* CuCo (space group Fd-3m, #227): DFT-PBE calculated band gap E<sub>g</sub> 0.00 eV
* TaScN<sub>2</sub> (space group P6<sub>3</sub>/mmc, #194): DFT-PBE density of states within about 0.2 eV of the Fermi energy 0.018 states/eV per atom
* L12 Cu<sub>3</sub>Au: PET-MAD-S 1.6 (machine-learned potential) mean atomic volume 13.1 Å^3/atom [lab value: volume 13.08 Å³/atom (diffraction)]
* Co<sub>6</sub>ZrGe<sub>6</sub> (space group P6/mmm, #191), +4.5% [0001]/[1-100] shear strain: DFT-PBE calculated band gap E<sub>g</sub> 0.00 eV